| formula | symmetry | case | measured | theory | average volume per atom [Å³/atom] |
|---|---|---|---|---|---|
| AlSiSbN4 | R3 | - | - | PET-MAD-S 1.6 (machine-learned potential) | 16.7 |
| MoNbTaS6 | Cm | - | - | DFT-LDA | 18.0 |
| Fe4Co2SiGe | P-4m2 | - | - | r2SCAN meta-GGA | 11.1 |
| Al2Ga2STe5 | Cm | - | - | SevenNet-l3i5 (machine-learned potential) | 31.4 |
| HgP2 | P63/mmc | +3% biaxial strain in the (0001) plane | - | rev-vdW-DF2 | 23.1 |
| ZnGa2Se4 (zinc gallium selenide) | Fd-3m | uniaxial [110] strain of -1.5% | - | HSE06 hybrid DFT | 21.8 |
| ZnMoO4 (zinc molybdate) | I41/a | - | ZnMoO4 (P-1): volume = 14.27 Å³/atom (diffraction) | vdW-DF3-opt1 | 11.0 |
| Sc2ZnGeN4 | I-42m | - | - | HSE06 hybrid DFT | 13.0 |
| SnTi3 | Pm-3m | biaxially strained by -2.4% in the (110) plane | - | rev-vdW-DF2 | 17.1 |
| CdMgGe2As4 | C2 | ordered variant in C2 | - | HSE06 hybrid DFT | 25.0 |
| CoCaGe | P4/nmm | under an applied pressure of 3 GPa | - | HSE12s | 18.1 |
| LiVPt2 | P4/mmm | - | - | MACE-MPA-0 (machine-learned potential) | 13.9 |
| Sr2BaO3 | Immm | ordered variant in Immm | - | DFT (PBEsol) | 18.1 |
| Ni5CoFe2 | Pmmm | uniaxial [001] strain of -1.2% | - | PET-OMat-S (machine-learned potential) | 11.0 |
| PtTaHf2S8 | P3m1 | - | - | vdW-DF2 | 23.0 |
| AlGaBP3 | Imm2 | - | - | MACE-MPA-0 (machine-learned potential) | 17.5 |
| PdIrLa | Imma | biaxially strained by +4.5% in the (001) plane | - | DFT (PBEsol) | 19.3 |
| Hg3SSe2 | P3m1 | uniaxial [0001] strain of +1% | - | MACE-MPA-0 (machine-learned potential) | 29.8 |
| SnPb4Se2Te3 | Imm2 | - | - | PET-OMat-S (machine-learned potential) | 32.8 |
| RuAlTi2N4 | P-6m2 | - | - | MS-PBEl | 9.7 |
| NaBaVF6 | P312 | +0.5% biaxial strain in the (0001) plane | - | r2SCAN meta-GGA | 16.4 |
| BiS (bismuth monosulfide) | P-3m1 | - | - | rev-vdW-DF2 | 27.4 |
| C5H5BrClN | Pca21 | - | volume = 12.89 Å³/atom (297 K, diffraction) | r²SCAN+D3(BJ) | 12.3 |
| HgBaNaSb | F-43m | - | - | DFT-LDA | 29.8 |
| Cu5Au | Pmmn | uniaxial [001] strain of +0.75% | - | r2SCAN meta-GGA | 12.6 |
| β-lithium nitride | - | - | Li3N (P6/mmm): volume = 11.36 Å³/atom (diffraction) | DFT-LDA | 8.2 |
| C4H5N3O2 | P1 | under an applied pressure of 8 GPa | C4H5N3O2 (P1) at ambient pressure: volume = 9.69 Å³/atom (105 K, diffraction) | HSE06+D3 | 7.4 |
| TaI3Br | C2/m | - | - | rVV10 | 34.6 |
| VTiHf2O8 | Imm2 | - | - | DFT (PBEsol) | 11.2 |
| ZnCdMgSe3 | P63mc | under an applied pressure of 3 GPa | - | PBEsol+U | 24.1 |
| Pd3IrY2 | R-3m | under an applied pressure of 8 GPa | - | r2SCAN meta-GGA | 17.5 |
| Ti3C2As | P63/mmc | biaxially strained by -3% in the (10-10) plane | - | PET-OMAD-S (machine-learned potential) | 11.5 |